Calculated properties

crystal; symmetry; case; measured; method; remark; result
CaAl2Ge2; P-3m1, trigonal; -; -; vdW-DF-cx; -; "density ρ 3.74 g/cm^3; formation energy ΔE_cp relative to the most competing phases -96 meV per atom; density of states at the Fermi energy 0.11 per eV per atom"
Yb2(CN2)3; R-3c, rhombohedral; -; -; r2SCAN meta-GGA; -; enthalpy of formation -0.74 eV atom⁻¹
Zr2P3S; P4mm; -; -; r2SCAN meta-GGA; -; "rigidity modulus 76 GPa; modulus of elasticity 191 GPa"
Sc2CuSe; Cmcm, orthorhombic; -; -; r2SCAN meta-GGA; -; volume 19.1 Å3/atom
SnH6S2Cl6; P321; (01-11) surface; -; r2SCAN+rVV10; perhaps lowered by a distortion; surface energy per unit area 0.11 J/m^2
CsGdCdSe3; Cmcm, orthorhombic; -; volume 31.48 Å³/atom (153 K, diffraction); r2SCAN meta-GGA; -; volume 32.5 Å3/atom
LaCu2Sb2; P4/nmm, tetragonal; -; -; r2SCAN meta-GGA; -; "density ρ 7.71 g/cm^3; formation energy ΔE_cp relative to the most competing phases 91 meV per atom; atomization energy per atom 3.94 eV atom⁻¹; density of states at the Fermi energy 0.27 per eV per atom"
Sr3Ta2O8; R-3m, rhombohedral; (11-23) face; -; r2SCAN meta-GGA; -; IP 6.05 eV